1. Cd5S3Te2 (No. 160): PET-OMAD-S (machine-learned potential) volume per atom 28.3 Å3/atom
2. Fe5Ga (No. 65), under biaxial strain of -0.8% in the (001) plane: GGA-PBEsol volume per atom 11.3 Å3/atom
3. Na2LaBiS4 (P2/m): PBEsol+D3(BJ) volume per atom 22.9 Å3/atom
4. Cu3Al3Se4S2 (No. 8): SevenNet-0 (machine-learned potential) volume per atom 21.2 Å3/atom
5. B19 VPt, -0.8% [010] uniaxial strain: r2SCAN+SOC volume per atom 13.9 Å3/atom [observed: unstrained VPt (P4/mmm): volume 14.08 Å³/atom (diffraction)]
6. Ag3HF2 (No. 164): PET-MAD-S 1.6 (machine-learned potential) volume per atom 12.8 Å3/atom
7. Hf3Cu (No. 123): GGA-PBEsol volume per atom 18.9 Å3/atom
8. Pd3Si2 (No. 166), under biaxial strain of +1.2% in the (0001) plane: TM volume per atom 14.2 Å3/atom
9. BaAg2GaSn (No. 44): PET-OMat-S (machine-learned potential) volume per atom 26.0 Å3/atom
10. Hf3ZrTi2Au3Cu3 (No. 35): HSE volume per atom 17.4 Å3/atom
11. B1 NaF, under biaxial strain of -1.5% in the (111) plane: PBEsol+D3 volume per atom 12.0 Å3/atom [observed: unstrained NaF (Fm-3m): volume 12.49 Å³/atom (341 K, diffraction)]
12. Ti2VNi (No. 123): GGA-PBEsol volume per atom 13.8 Å3/atom
13. TiCuB (No. 63): r2SCAN+D3(BJ) volume per atom 10.6 Å3/atom
14. SrMnGe (No. 129): GGA-PBEsol volume per atom 23.8 Å3/atom [observed: volume 24.26 Å³/atom (diffraction)]
15. Mn2AlGe (No. 107), +1% [110] uniaxial strain: GGA-PBEsol volume per atom 13.2 Å3/atom
16. Hf2CrMn3 (No. 166), -0.75% [1-100] uniaxial strain: r²SCAN (remark: doubtful) volume per atom 15.4 Å3/atom
17. YRhCuSi2 (No. 119): MS2 volume per atom 15.9 Å3/atom
18. Pb5Se7 (No. 12): GGA-PBEsol volume per atom 27.9 Å3/atom
19. Ge2SiC (No. 115), +1.5% [110] uniaxial strain: r²SCAN volume per atom 16.5 Å3/atom
20. Li2Be2PSb (No. 99): GGA-PBEsol volume per atom 15.1 Å3/atom
21. lime (CaO), under biaxial strain of -0.8% in the (111) plane: r2SCAN+D3(BJ)-ATM volume per atom 13.5 Å3/atom [observed: unstrained CaO (Fm-3m): volume 13.97 Å³/atom (293 K, diffraction)]
22. Ga2Al3As4P (No. 160): GFN1-xTB (tight binding) volume per atom 22.4 Å3/atom
23. InAl7N5AsP2 (No. 6): HSEsol volume per atom 14.2 Å3/atom
24. CaF2-type CoSi2: r²SCAN volume per atom 12.5 Å3/atom [observed: volume 12.87 Å³/atom (diffraction)]
25. AgAlS2 (No. 156): r²SCAN volume per atom 18.3 Å3/atom [observed: volume 18.14 Å³/atom (diffraction)]
26. SrIr5 (No. 191): BEEF-vdW volume per atom 18.4 Å3/atom
27. TaP (I41md): r²SCAN volume per atom 15.7 Å3/atom
28. CaScLi2Ga2 (No. 164): HSE volume per atom 20.9 Å3/atom
29. GaAl3N4 (No. 121): r²SCAN volume per atom 10.7 Å3/atom
30. NiSiP2 (No. 115): revTPSS volume per atom 16.6 Å3/atom
31. Cu2GeSSe2 (No. 36): r²SCAN volume per atom 20.4 Å3/atom
32. In3Ga3Sb2AsP3 (No. 8): r2SCAN+D3(BJ)-ATM volume per atom 25.7 Å3/atom